triclinic Bi₃SbS₄Br₄ in P1, no. 1, (100)-plane biaxial strain: +2.4% / DFT-LDA / V/N: 26.6 Å³/atom
orthorhombic BaCaCu₄Si₄ (barium calcium copper silicide) in Cmmm, no. 65 / r2SCAN meta-GGA / heat of formation: -0.32 eV per atom
rhombohedral VMoF₆ (vanadium molybdenum fluoride) in R3̄, no. 148, uniaxial strain ε = +2.25% along [112̄0] / HISS / minimum optical phonon frequency ω_min at the Γ point (imaginary modes negative): 84.35 1/cm
monoclinic LaHTeSe in Pm, no. 6 / DFT-LDA / calculated direct band gap: 1.566 eV
AlTiTa in P4/nmm / DFT (PBEsol) / electronic density of states near the Fermi level (within about 0.2 eV): 0.974 states/eV per atom / Hill-averaged shear modulus GH: 56.76 GPa / E_Hill: 149.4 GPa / elastic modulus C11: 186.2 GPa / elastic modulus C12: 94.51 GPa / elastic modulus C13: 117.6 GPa
trigonal CaTa₂O₆ (calcium metatantalate) in P3̄1m, no. 162 / DFT (PBEsol) / calculated electronic band gap: 4.16 eV; vs measured: CaTa2O6 (phase not stated): band gap = 4.0 eV
monoclinic BiNbO₄ (bismuth niobate) in P2/c, no. 13 / HSE06 hybrid DFT (remark: without LO-TO splitting) / ω_max(Γ): 761 1/cm; vs measured: BiNbO4 (Pnna): highest zone-centre phonon = 894 cm⁻¹ (powder, Raman scattering at room temperature)
hexagonal intermetallic VFeBi in P6₃/mmc, no. 194 / PBEsol+DMFT / largest screened d-shell local moment in the paramagnetic phase: 1.087 μB / largest equal-time local magnetic moment of any d shell: 2.201 μB / m*/m_band: 2.154
rhombohedral Ge₇S₃Se₄ in R3m, no. 160 / PET-OMAD-S (machine-learned potential) / heat of formation: -0.26 eV per atom
tetragonal V₂MoSi₂ (vanadium molybdenum silicide) in P4/mbm, no. 127 / rSCAN / V/N: 13.5 Å³/atom
rhombohedral Mg₇HgO₈ (magnesium mercury oxide) in R3̄m, no. 166 / r2SCAN meta-GGA / theoretical density: 5.252 g/cm^3 / average nearest-neighbor distance: 2.122 Å / a-axis lattice constant: 3.009 Å / unit cell dimension c: 60.34 Å / average distance from the Hg site to its 6 nearest neighbors: 2.426 Å
orthorhombic Cd₄SnSe₅ (cadmium tin selenide) in Imm2, no. 44 / r2SCAN+D3(BJ) / heat of formation: -0.59 eV per atom